GGA-PBE run on IrNiSi₂ (Pmn2₁, #31), -3% (001) biaxial strain finished: longest Si–X distance (X = first-shell neighbor) = 2.673 Å, lattice strain perpendicular to the (001) planes = 2.965 %
GGA-PBE run on Au₂S₃Si (Cc, #9) finished: heat of formation = -0.33 eV per atom
LDA+U run on ilmenite-type GeMnO₃ finished: maximum spin magnetic moment on a single atom = 4.123 μ_B [observed: ordered moment 4.6 μB (for Mn, at 4.2 K, by neutron diffraction, on a powder)]
GGA-PBEsol run on Mn₃NNi (Pm-3m, #221), uniaxially strained by -0.75% along [001] finished: mass per unit volume = 7.633 g cm⁻³, avg. NN distance rNN = 2.013 Å, minimum distance from Mn to its nearest neighbors = 1.851 Å, longest Mn–X distance (X = first-shell neighbor) = 1.868 Å, mean ε_trans = 0.200 %
r²SCAN run on Ga2Al2SiO8 (C2/m) finished: lowest Γ-point phonon frequency excluding acoustic modes (imaginary reported as negative) = 163.3 cm⁻¹, direction-averaged optical dielectric constant = 3.166, directionally averaged long-wavelength refractive index = 1.779
DFT-LDA run on S₂Ti (P-3m1, #164), +3% (0001) biaxial strain finished: Fermi velocity averaged over the Fermi surface = 2.860 10⁵ m/s, E_strained − E_unstrained = 17.82 meV atom⁻¹, average of the two in-plane principal stresses (tension taken as positive) = 5.285 GPa
GGA-PBE run on CrGa4 (C2/m) finished: density of states N(E) averaged over approximately EF ± 0.4 eV = 0.487 states/eV per atom, maximum spin magnetic moment on a single atom = 2.404 μ_B
r²SCAN run on B₆Y (Pm-3m, #221) finished: a = 4.090 Å, mass per unit volume = 3.732 g cm⁻³, avg. NN distance rNN = 1.823 Å, minimum distance from Y to its nearest neighbors = 3.004 Å, longest Y–X distance (X = first-shell neighbor) = 3.004 Å [observed: a = 4.07 Å (D2_1 (CaB6 type)), density 3.72 g/cm³ (cubic)]